Formula; Space group; System; Theory; Theoretical minimum vertical band gap [eV]; experiment
GaAlB2N4; Cm; (010) surface, 5.7 Å film; PBE0@PBE; 4.474; -
alpha-quartz GeO2; -; -; HSE06@PBE; 4.941; band gap 6.6 eV (hexagonal, quartz type)
RbYS2 (11-20) surface; R-3m; 4.1 Å film; r²SCAN; 3.494; -
SrMg2N2; P-3m1; -; HSE06; 2.764; -
CsNa2BO3 (1 0 0) surface; Pmmn; 8.8 Å film; GGA-PBE; 1.767; -
ZnS; -; thin film exposing the (110) face, about 10 Å thick, with Te for the outermost S; SCAN; 1.670; -
TaNbO5; P21/m; (010) surface, 9.6 Å film; HSE06@PBE; 4.168; -
W2MoSi6; C222; -; HSEsol; 0.969; -
zinc-blende AlAs; F-43m; (110) surface, 10.0 Å film; HSE06; 1.949; bulk AlAs (zinc blende, F-43m): smallest direct gap 2.9 eV (photoresponse of surface barrier contact)
SiO2 (1 1 0) surface; C2221; 13.2 Å film; HSE06@PBE; 3.714; bulk SiO2 (P42/mnm): optical gap 8.75 eV (single crystal, 290 K, optical absorption threshold)
wurtzite HgTe (10-10) surface; P63mc; 16.0 Å film; HSE06; 0.778; bulk HgTe (zincblende, F-43m): band gap 0.0 eV (298 K, zero-gap, direct)
MoWSe4; C2/m; freestanding sheet, 1 layer; HSE06@PBE; 2.061; bulk MoWSe4 (alloy, P63/mmc): smallest direct gap 1.56 eV (optical absorption at room temperature)
Al5P3As2 (1 0 0) surface; Imm2; 5.9 Å film; HSEsol; 1.118; -
Mo3SSe3Te2; Cm; sheet, 2 layers; HSE06@PBE; 1.790; -
MgZnO2 (11-20) surface; P3m1; 9.9 Å film; HSE06; 3.666; MgZnO2 (alloy, P63mc): band gap 4.5 eV (film)
SnZnSSe; R3m; -; HSE06@PBE; 1.458; -
AlNbO4 (0 1 0) surface; Pbcn; 11.3 Å film; r²SCAN+rVV10; 3.245; -
ZrSSe; Imma; (110) surface, 5.3 Å film; HSE06@PBE; 2.350; -
BiTeI; P3m1; freestanding sheet, 3 layers; HSE06@PBE; 1.542; bulk BiTeI (P-3m1): band gap 0.38 eV
Sc3GaN4 (1 0 0) surface; I4/mmm; 4.5 Å film; GGA-PBE; 1.326; -
scheelite-type KO4I (0 0 1) surface; -; 6.5 Å film; LDA; 2.761; -
AuBr; P42/ncm; -; HSE06; 2.520; -
PbCl2; Fm-3m; -; HSE06; 5.149; PbCl2 (orthorhombic, Pnma): band gap 4.88 eV (298 K)
Sc2TaNbO8 (0 0 1) surface; Immm; 3.4 Å film; r²SCAN; 2.722; -
InAlPAs (0 1 0) surface; Cc; 4.1 Å film; HSE06@PBE; 2.707; -
In2PAs (1 1 0) surface; I-42d; 17.2 Å film; HSE06+D3(BJ); 1.211; -
Sn3SSe5; P31m; -; PBE0@PBE; 2.422; Sn3SSe5 (alloy, P-3m1): optical gap 1.41 eV (300 K, piezoreflectance)
BiTeCl; P63mc; freestanding sheet, 2 layers; PBE+D3(BJ); 1.119; bulk BiTeCl (polar hexagonal layered, P63mc): band gap 0.7 eV (optical spectroscopy)
Li2CaSiO4; I-42m; -; HSE06@PBE; 7.733; -
Pb2TeS; R-3m; -; LDA; 0.542; -
BiSbSeTe2; P21/m; freestanding sheet, 2 layers; SCAN; 0.547; -
MgWO4; I41/amd; -; RPBE; 4.418; MgWO4 (P2/c): optical gap 4.17 eV (at an unstated temperature, by ultraviolet–visible spectroscopy, on a sample made by solid-state reaction)